Q: What does r2SCAN+U give for Cu3Mn3O8 [Imm2]?
A: The volume is 10 Å³ per atom.

Q: What does r²SCAN give for Sc6Mg2H11 [R3m] (no spin)?
A: The volume is 11 Å³ per atom.

Task: estimate the rev-vdW-DF2 result for OsN2Br2 [Fmm2].
Answer: volume 22 Å³ per atom

Task: estimate the r2SCAN+U result for CsVF4 [P4/mbm].
Answer: volume 17 Å³ per atom

Q: What does r²SCAN give for Li2ZnGe [P63/mmc]?
A: The volume is 16 Å³ per atom.
When Li2ZnGe (F-43m) is measured, the volume is 14.28 Å³/atom (diffraction).

Task: estimate the r2SCAN+rVV10 result for AgSbBr4 [I-4m2].
Answer: volume 31 Å³ per atom

Task: estimate the r2SCAN+rVV10 result for RbBaPdS7 [Cm].
Answer: volume 26 Å³ per atom

Task: estimate the r²SCAN result for Gd2Ir5SnSi2 [P4/mbm].
Answer: volume 17 Å³ per atom

Q: What does r²SCAN give for Li2RhH3 [Cmmm]?
A: The volume is 8 Å³ per atom.

Task: estimate the r2SCAN+rVV10 result for Mn2TeO6 [P312].
Answer: volume 11 Å³ per atom

Task: estimate the GGA-PBE result for Pu3Ru [Pnma].
Answer: volume 25 Å³ per atom

Task: estimate the r²SCAN result for CoIr3Be3 [R-3].
Answer: volume 11 Å³ per atom

Task: estimate the r²SCAN result for NaAsTeO6 [P312].
Answer: volume 12 Å³ per atom

Q: What does GGA-PBE give for rock salt ScAs [Fm-3m]?
A: The volume is 21 Å³ per atom.
Experiment gives it a volume of 20.39 Å³/atom (diffraction).

Task: estimate the r²SCAN result for RbPbVO4 [P-1] (no spin).
Answer: volume 21 Å³ per atom

Q: What does r2SCAN+rVV10 give for Mg5SiSb2 [I-4m2]?
A: The volume is 26 Å³ per atom.

Q: What does r2SCAN+rVV10 give for CdTe?
A: The volume is 35 Å³ per atom.
In the lab, it shows a volume of 34.01 Å³/atom (diffraction).

Task: estimate the r²SCAN result for Y3Fe2C3 [I4/mmm].
Answer: volume 16 Å³ per atom

Task: estimate the LDA result for Ba2HgO2I2 [C2/m].
Answer: volume 27 Å³ per atom

Task: estimate the r²SCAN result for Gd4Th3O12 [P-1].
Answer: volume 16 Å³ per atom

Task: estimate the r2SCANh result for Li2SiS3 [Cmc21].
Answer: volume 19 Å³ per atom

Q: What does r²SCAN give for ScNiRhGa4 [P4/mmm]?
A: The volume is 15 Å³ per atom.

Q: What does r²SCAN give for KMoSe2 [P-1]?
A: The volume is 26 Å³ per atom.

Q: What does r²SCAN give for NdAc [P4/mmm]?
A: The volume is 40 Å³ per atom.